Computed values

Crystal	Symmetry	Case	Theory	Remark	Calculated band gap [eV]	experiment
BSe	P-3m1, No. 164	-	DFT-HSE06	-	2.76	-
YLu2F3Br6	C2/m	-	HSE06+D3(BJ)	-	4.84	-
Hf2P2Se	P-3m1, No. 164	-	QSGW	-	0.57	-
Al6P3AsSb2	P3m1, No. 156	+0.5% uniaxial strain along [0001]	DFT-HSE06	-	0.81	-
IrIn2	C2/m	-	DFT-HSE06	-	0.00	-
Ba3SiO	Imma, No. 74	at 3 GPa	DFT-HSE06	-	0.29	Ba3SiO (orthorhombic inverse perovskite, Pnma) at ambient pressure: band gap = 0.62 eV (ceramic, 300 K, diffuse reflectance)
B11 TiAu	P4/nmm, No. 129	+2.25% shear strain between [110] and [001]	DFT-PBEsol	-	0.00	-
AlGaAsSb	Cc, No. 9	-	DFT-r2SCAN	-	1.30	-
sodium manganese selenide NaMnSe2	I-4m2, No. 119	-	DFT-PBEsol	-	0.00	-
scandium gallium aluminum nitride ScGaAlN3	Imm2, No. 44	-	DD-r2SCANH	-	3.20	-
Ag3NbSe3Te	R3m, No. 160	-	DFT-HSE06	-	2.00	-
MgScTiCSn	Pmmm, No. 47	+0.75% uniaxial strain along [010]	DFT-HSE06	-	0.00	-
CrFeIr2	I-4m2	-	DFT-PBEsol	doubtful	0.00	-
Ba-La compound Ba5La	P4/mmm, No. 123	-	DFT-HSE06	doubtful: it relaxed to a cell whose proportions differ from the given one's by over 8%	0.00	-
HfSnO4	P21/c	-	DFT-HSE06	-	4.38	-
AuGeAs	R3m, No. 160	on the lattice of AuSiAs	OFR2	-	0.32	-
La3Au3Bi2SbH3	R3	-	vdW-DF2	-	0.48	-
In4NPAs2	P-42m, No. 111	-	HSE12s	-	0.00	-
In-Ni-Bi compound InNiBi	F-43m, No. 216	-	DFT-HSE06	-	0.00	-
ordered In0.25Al0.75N	Pm, No. 6	on the lattice of GaAl3N4	DFT-HSE06	-	3.85	-
Ru-Cu-Pt-Al compound Ru4CuPtAl6	C2/m, No. 12	-	DFT (LDA)	-	0.00	-
HfSSe	P3m1	at 4 GPa	HSE06+D3(BJ)	-	0.62	-
Cs2KRbAg2Sb2	Pm, No. 6	-	DFT-HSE06	-	1.73	-
BaCoAsO6	P312	on the lattice of BaRhAsO6	r2SCAN+rVV10	-	0.39	-
CuAu-ordered CuInS2	P-4m2, No. 115	-	LC-ωPBE	-	6.21	CuInS2 (chalcopyrite, I-42d): band gap = 1.5 eV
PtAgBi2	P-3m1	-	HSEsol	-	0.00	-
Sc4AsTe3	Cmmm, No. 65	on the lattice of La4AsTe3	DFT (LDA)	-	0.00	-
ordered CdS0.5Se0.5	R3m, No. 160	-1.5% biaxial strain in the (0001) plane	HSEsol	-	1.46	-
lanthanum lutetium oxide LaLuO3	Pmn2_1, No. 31	-	DFT-HSE06	-	3.93	LaLuO3 (Pnma): optical gap = 5.6 eV (at an unstated temperature, on a single crystal)
InAl3N3As	R3m, No. 160	+1.5% biaxial strain in the (0001) plane	vdW-DF2	-	0.00	-
2H-WS2	P63/mmc	-1% biaxial strain in the (0001) plane	DD-r2SCANH	-	1.54	unstrained WS2 (P63/mmc): band gap = 1.35 eV (indirect, bulk)
Ba-Mg-In compound Ba2MgIn3	Cm, No. 8	at 1.5 GPa	optB88-vdW	-	0.00	-